First-principles data

A15 AlMo3, Ga substitutional on Al, on 1 of 8 sublattice sites; PET-OMat-S (machine-learned potential); substitution energy E_sub: 0.24 eV
Cu5Zn2 in R-3m, Mn substituting for Zn, 25% Mn; GGA-PBE; a-axis lattice constant: 2.616 Å; c: 44.33 Å; mean distance between the dopant and its 12 nearest neighbours: 2.611 Å; volumetric strain based on volume per atom: -0.646 %
CuAl2-type RhZr2, Pd substitutional on Rh, on 1 of 8 sublattice sites; LDA; density of states N(E) averaged over approximately EF ± 0.4 eV: 1.270 states/eV per atom
C15 Au2Na, neutral Au-site vacancy, 24 atoms/cell; GGA-PBE; density of states N(E) averaged over approximately EF ± 0.4 eV: 0.262 states/eV per atom
LiBi4Sb4InTe14 in P2/m; MACE-MPA-0+D3(BJ) (machine-learned potential); volume: 31.7 Å^3/atom
AlGaSb2 in R3m, (11-20) facet, 11.0 Å thick film; revPBE (remark: doubtful: it includes the strain energy of another functional's geometry); surface energy per unit area: 0.46 J/m2
RhCuAl4 in I422, neutral Cu vacancy, 24-atom cell; GGA-PBE; density of states N(E) averaged over approximately EF ± 0.4 eV: 0.442 states/eV per atom
alpha-Ti in P63/mmc, (0001) surface, 7.0 Å film; GGA-PBEsol; work function Φ: 4.55 eV; vs observed: work function = 4.45 eV ((0001) face)